Simulation summary

[r²SCAN] tetragonal Hf4Ru3Zn intermetallic (space group P4/mmm), at p = 8 GPa: a = 3.196 angstrom, c-axis lattice parameter = 12.83 angstrom, theoretical density = 13.72 g/cm^3, mean distance to the closest neighbouring atom = 2.764 angstrom, minimum first-shell distance around Ru = 2.756 angstrom, largest Ru–ligand distance in the first coordination shell = 2.774 angstrom
[r²SCAN+D3(BJ)] monoclinic C11H7N (space group P21), under biaxial strain of +2.25% in the (001) plane: a = 3.939 angstrom, unit cell dimension b = 13.81 angstrom, c-axis lattice parameter = 7.215 angstrom, theoretical density = 1.317 g/cm^3, mean distance to the closest neighbouring atom = 1.141 angstrom, minimum first-shell distance around H = 1.082 angstrom
[HSE] Mg2TiO4 (space group Imma): a = 5.872 angstrom, unit cell dimension b = 12.04 angstrom, c-axis lattice parameter = 8.449 angstrom, theoretical density = 3.570 g/cm^3, mean distance to the closest neighbouring atom = 1.897 angstrom, minimum first-shell distance around Mg = 2.030 angstrom [measured: Mg2TiO4 (Fd-3m): density 3.52 g/cm³ (293 K)]
[r²SCAN] trigonal vanadium chromium ruthenium nitride (V2CrRuN4) (space group P3m1), under uniaxial strain of -2.4% in the [1-100] direction: a = 2.709 angstrom, c-axis lattice parameter = 10.66 angstrom, theoretical density = 7.505 g/cm^3, mean distance to the closest neighbouring atom = 2.023 angstrom, minimum first-shell distance around N = 1.983 angstrom, largest N–ligand distance in the first coordination shell = 2.177 angstrom
[r²SCAN] trigonal PbMg2SeTe2 (space group P3m1), at p = 2 GPa: a = 4.418 angstrom, c-axis lattice parameter = 23.61 angstrom, theoretical density = 4.910 g/cm^3, mean distance to the closest neighbouring atom = 2.730 angstrom, avg. NN distance at the Mg site (4 neighbors) = 2.693 angstrom
[r²SCAN] ScZr2Au3Al3 (space group Amm2), -1% biaxial strain in the (001) plane: a = 4.073 angstrom, unit cell dimension b = 11.66 angstrom, c-axis lattice parameter = 6.934 angstrom, theoretical density = 9.071 g/cm^3, mean distance to the closest neighbouring atom = 2.692 angstrom, minimum first-shell distance around Zr = 2.861 angstrom
[r²SCAN] C15 ZrCr2 (space group Fd-3m), -1.5% biaxial strain in the (111) plane: a = 7.063 angstrom, theoretical density = 7.365 g/cm^3, mean distance to the closest neighbouring atom = 2.622 angstrom, minimum first-shell distance around Zr = 2.900 angstrom, largest Zr–ligand distance in the first coordination shell = 3.113 angstrom, out-of-plane strain ε_⊥ for the (111) orientation = 1.704 % [measured: unstrained ZrCr2 (phase not stated): density 6.8 g/cm³; unstrained ZrCr2 (C15, Fd-3m): a = 7.204 Å]
[HSE06+D3] monoclinic C6Br4O6Ru2 (space group C2/m), at p = 4 GPa: a = 10.01 angstrom, unit cell dimension b = 7.041 angstrom, c-axis lattice parameter = 8.910 angstrom, theoretical density = 3.818 g/cm^3, mean distance to the closest neighbouring atom = 1.528 angstrom, minimum first-shell distance around Br = 2.529 angstrom
[r²SCAN] orthorhombic Ru3Pd3Al5Sn intermetallic (space group Cmm2), under biaxial strain of +0.5% in the (001) plane: a = 4.381 angstrom, unit cell dimension b = 13.15 angstrom, c-axis lattice parameter = 5.975 angstrom, theoretical density = 8.452 g/cm^3, mean distance to the closest neighbouring atom = 2.593 angstrom, minimum first-shell distance around Al = 2.552 angstrom
[r²SCAN] MgZn3S2Se2 (space group R3m): a = 3.947 angstrom, c-axis lattice parameter = 38.96 angstrom, theoretical density = 4.194 g/cm^3, mean distance to the closest neighbouring atom = 2.401 angstrom
[GGA-PBEsol] trigonal Li2V2SeTe3 (space group P3m1), at p = 4 GPa: a = 3.501 angstrom, c-axis lattice parameter = 13.98 angstrom, theoretical density = 6.463 g/cm^3, mean distance to the closest neighbouring atom = 2.612 angstrom, avg. NN distance at the V site (6 neighbors) = 2.605 angstrom
[r²SCAN] hexagonal Zr5CdPb3 intermetallic (space group P63/mcm), under biaxial strain of +0.5% in the (0001) plane: a = 8.923 angstrom, c-axis lattice parameter = 5.983 angstrom, theoretical density = 9.581 g/cm^3, mean distance to the closest neighbouring atom = 2.973 angstrom, minimum first-shell distance around Cd = 2.919 angstrom, largest Cd–ligand distance in the first coordination shell = 2.992 angstrom
[GGA-PBEsol] monoclinic AgSnZnMnSe4 (space group C2), parallel magnetic moments: a = 8.262 angstrom, unit cell dimension b = 11.99 angstrom, c-axis lattice parameter = 5.842 angstrom, theoretical density = 5.379 g/cm^3, mean distance to the closest neighbouring atom = 2.507 angstrom
[HSE] orthorhombic magnesium molybdenum nitride (Mg3MoN4) (space group Pmn21), under biaxial strain of +1.5% in the (010) plane: a = 6.811 angstrom, unit cell dimension b = 5.730 angstrom, c-axis lattice parameter = 5.303 angstrom, theoretical density = 3.609 g/cm^3, mean distance to the closest neighbouring atom = 1.936 angstrom, minimum first-shell distance around Mo = 1.838 angstrom
[r²SCAN] hexagonal Hf5Ga3 intermetallic (space group P63/mcm), under biaxial strain of -0.8% in the (0001) plane: a = 7.879 angstrom, c-axis lattice parameter = 5.702 angstrom, theoretical density = 11.94 g/cm^3, mean distance to the closest neighbouring atom = 2.734 angstrom, minimum first-shell distance around Ga = 2.708 angstrom, largest Ga–ligand distance in the first coordination shell = 3.310 angstrom [measured: unstrained Hf5Ga3 (P63/mcm): a = 7.96, c = 5.678 Å (powder X-ray diffraction)]
[r²SCAN+D3(BJ)] orthorhombic vanadium(V) oxide (space group Pmmn): a = 3.535 angstrom, unit cell dimension b = 11.54 angstrom, theoretical density = 3.467 g/cm^3, mean distance to the closest neighbouring atom = 1.686 angstrom [measured: a = 11.493, b = 3.562, c = 4.369 Å (powder X-ray diffraction, on the paper's own axes), density 3.35 g/cm³ (orthorhombic, theoretical density)]
[r²SCAN] hexagonal CrIr5 intermetallic (space group P-62m): a = 4.710 angstrom, c-axis lattice parameter = 4.316 angstrom, theoretical density = 20.28 g/cm^3, mean distance to the closest neighbouring atom = 2.662 angstrom
[r²SCAN] hexagonal scandium monotelluride (space group P63/mmc): a = 4.131 angstrom, c-axis lattice parameter = 13.75 angstrom, theoretical density = 5.640 g/cm^3, mean distance to the closest neighbouring atom = 2.919 angstrom, minimum first-shell distance around Sc = 2.898 angstrom, largest Sc–ligand distance in the first coordination shell = 2.983 angstrom [measured: a = 4.097, c = 13.602 Å (293 K, diffraction); ScTe (hexagonal, P63/mmc): density 5.65 g/cm³ (298 K)]
[r²SCAN] tetragonal Ti2Ru2CoCuAl2 (space group P-4m2), P-4m2 chemical order, 67% hetero-pairs: a = 4.166 angstrom, c-axis lattice parameter = 6.138 angstrom, theoretical density = 7.395 g/cm^3, mean distance to the closest neighbouring atom = 2.571 angstrom
[r²SCAN] HfWO5 (space group C2/m), +1% uniaxial strain along [001]: a = 7.696 angstrom, unit cell dimension b = 7.792 angstrom, c-axis lattice parameter = 6.914 angstrom, theoretical density = 7.447 g/cm^3, mean distance to the closest neighbouring atom = 1.887 angstrom, minimum first-shell distance around O = 1.846 angstrom
[GGA-PBEsol] Mn2Ga3 (space group P-3m1): a = 4.092 angstrom, c-axis lattice parameter = 4.927 angstrom, theoretical density = 7.414 g/cm^3, mean distance to the closest neighbouring atom = 2.432 angstrom, minimum first-shell distance around Ga = 2.429 angstrom, largest Ga–ligand distance in the first coordination shell = 3.014 angstrom
[r²SCAN] RhRu4Ni3 (space group P2/m): a = 4.497 angstrom, unit cell dimension b = 2.628 angstrom, c-axis lattice parameter = 8.631 angstrom, theoretical density = 11.27 g/cm^3, mean distance to the closest neighbouring atom = 2.581 angstrom, angle between the a and c axes of the conventional cell = 99.30 deg
[GGA-PBEsol] monoclinic ScMg5 intermetallic (space group Cm), at p = 1 GPa: a = 11.87 angstrom, unit cell dimension b = 3.219 angstrom, c-axis lattice parameter = 7.245 angstrom, theoretical density = 2.072 g/cm^3, mean distance to the closest neighbouring atom = 3.099 angstrom, avg. NN distance at the Mg site (12 neighbors) = 3.159 angstrom
[HSE] orthorhombic silver thallium manganese telluride (AgTlMnTe2) (space group F222), at p = 2 GPa: a = 6.141 angstrom, unit cell dimension b = 6.139 angstrom, c-axis lattice parameter = 14.81 angstrom, theoretical density = 7.404 g/cm^3, mean distance to the closest neighbouring atom = 2.968 angstrom, minimum first-shell distance around Te = 2.804 angstrom
[r²SCAN] tetragonal CaSc2Pt3 intermetallic (space group P4/mmm): a = 3.322 angstrom, c-axis lattice parameter = 10.29 angstrom, theoretical density = 10.46 g/cm^3, mean distance to the closest neighbouring atom = 2.837 angstrom
[GGA-PBEsol] Sr2FeAsO6 (space group I4/m), spins ferromagnetic: a = 5.435 angstrom, c-axis lattice parameter = 7.730 angstrom, theoretical density = 5.846 g/cm^3, mean distance to the closest neighbouring atom = 2.024 angstrom
[HSE06+D3] trigonal Ga7AlTeSe7 (space group P3m1), under uniaxial strain of -0.5% in the [1-100] direction: a = 3.785 angstrom, c-axis lattice parameter = 33.14 angstrom, theoretical density = 4.814 g/cm^3, mean distance to the closest neighbouring atom = 2.464 angstrom, minimum first-shell distance around Te = 2.589 angstrom, largest Te–ligand distance in the first coordination shell = 2.591 angstrom
[r²SCAN] trigonal indium gallium phosphide (InGaP2) (space group P3m1): a = 4.000 angstrom, c-axis lattice parameter = 6.620 angstrom, theoretical density = 4.461 g/cm^3, mean distance to the closest neighbouring atom = 2.413 angstrom
[HSE] monoclinic Ca4SbBr5 (space group C2/m), under uniaxial strain of +1.5% in the [010] direction: a = 18.68 angstrom, unit cell dimension b = 4.444 angstrom, c-axis lattice parameter = 8.592 angstrom, theoretical density = 3.281 g/cm^3, mean distance to the closest neighbouring atom = 2.974 angstrom, minimum first-shell distance around Br = 2.923 angstrom
[HSE] tetragonal Cs2SCl2Br4 (space group I4/mmm): a = 7.556 angstrom, c-axis lattice parameter = 10.97 angstrom, theoretical density = 3.651 g/cm^3, mean distance to the closest neighbouring atom = 2.719 angstrom
[GGA-PBEsol] rhombohedral ThBi intermetallic (space group R-3m), under uniaxial strain of +2% in the [0001] direction: a = 3.595 angstrom, c-axis lattice parameter = 16.07 angstrom, theoretical density = 12.22 g/cm^3, mean distance to the closest neighbouring atom = 3.388 angstrom, minimum first-shell distance around Bi = 3.388 angstrom, largest Bi–ligand distance in the first coordination shell = 3.595 angstrom
[r²SCAN] rhombohedral Hg4STe3 (space group R3m): a = 4.546 angstrom, c-axis lattice parameter = 44.46 angstrom, theoretical density = 7.620 g/cm^3, mean distance to the closest neighbouring atom = 2.742 angstrom